When MgPt5As (P4/mmm) is calculated with r²SCAN, the volume per atom is 15.9 A^3/atom. We ran r²SCAN on Hf₃Ru₃GeSb₂ (#189) and found that its K_0 is 184 GPa. We ran GGA-PBEsol on Zr₄AlC₂ (#63) and found that its modulus of elasticity in shear is 97 GPa and its elastic modulus is 241 GPa. We ran r²SCAN on a TaNb₃Se₂(001) slab (#12) and found that its adsorption energy of intact H₂ (r²SCAN) is -0.34 eV. We ran r²SCAN on Pd₅Ag₂Sb (#139) and found that its formation energy is -0.25 eV/atom. We ran TASK on Sc₇In₃N₂ (#139) and found that its calculated energy band gap is 0.00 eV. When a TaCoB₂(210) slab (#62) is calculated with RPBE, the RPBE E_ads(N₂, molecular) is -0.56 eV. When pyrite-type iron diselenide is calculated with r²SCAN, the calculated density is 7.39 g/cc, the decomposition energy (negative if stable) is 52 meV atom⁻¹ and the crystal binding energy relative to isolated atoms is 3.51 eV/atom. Experimentally, FeSe2 (Pa-3) has a density of 7.34 g/cm³ (dzharkenite, pyrite type, from X-ray cell). When UCo₃Si₂ (#12) is calculated with r2SCAN+rVV10, the K_0 is 172 GPa. When a MnFeCo₂(100) slab (#123) is calculated with RPBE, the E_ad of H using RPBE is -0.64 eV, the E_ad of S using RPBE is -2.32 eV and the DFT-RPBE ΔΔE_ads(H − S) is 1.68 eV. When natisite-type lithium titanium silicate is calculated with DD-r2SCANH, the DD-r²SCANH direct–fundamental gap difference E_g,dir − E_g is 0.34 eV. When SiSe (Cmc21) is calculated with r²SCAN, the surface area fraction of the dominant form on the equilibrium crystal shape is 87 %. We ran HSE06 on ErAlGeO₅ (#55) (remark: 4f levels left out) and found that its calculated smallest valence-to-conduction band separation at the same k-point is 5.85 eV. When Fe₂NiB (#82) is calculated with r²SCAN, the calculated energy band gap is 0.00 eV. We ran r2SCAN+rVV10 on PdTeSe (#156) and found that its K_0 is 67 GPa. We ran HSE06 on tetragonal Ruddlesden-Popper Sr3Hf2O7 (I4/mmm) and found that its formation energy is -3.32 eV/atom. When a SrPtSi₂(100) slab (#63) is calculated with r2SCAN+rVV10, the specific surface energy is 1.24 J/m^2. When Ba₄Ir₂O₉ (#189) is calculated with r²SCAN (remark: the magnetic order is undecided), the total magnetic moment per atom is 0.00 Bohr magnetons per atom. We ran HSE06 on 2H-tungsten diselenide (#194) and found that its calculated energy band gap is 1.42 eV. As measured, it has a band gap of 1.16 eV (single crystal, indirect, photocurrent spectroscopy). When KCeS₂ (#166) is calculated with r²SCAN (remark: the magnetic order is undecided), the maximum on-site magnetic moment is 1.00 Bohr magnetons, the saturation magnetization is 0.10 T and the E(lowest non-FM order) − E(FM) is 0.0 meV per magnetic atom. When it is measured, the ordered moment is 0.32 μB (delafossite, rhombohedral, for Ce, 0.072 K, neutron powder diffraction). We ran band alignment in G0W0 (on r2SCAN's bands) on a rubidium aluminate(111) slab (#227) (remark: from the mean of two faces 0.8 eV apart; the crystal distorts in a learned potential) and found that its electron affinity χ of the lowest-energy surface from G_0W_0 is 0.03 eV. We ran HSE06 on Zr₁₅GeO₃₂ (#1) and found that its calculated energy band gap is 5.20 eV. When rhombohedral aluminum carbide (#166) is calculated with the study of doping limits (r2SCAN, against HSE06's band edges), the upper limit of the Fermi level under n-type doping, measured down from the CBM is -0.15 eV and the p-type doping limit relative to the valence band maximum is 0.10 eV. When Ba₂NbN₃ (#15) is calculated with HSE06, the calculated smallest valence-to-conduction band separation at the same k-point is 2.93 eV and the calculated SOC-corrected band gap is 2.90 eV.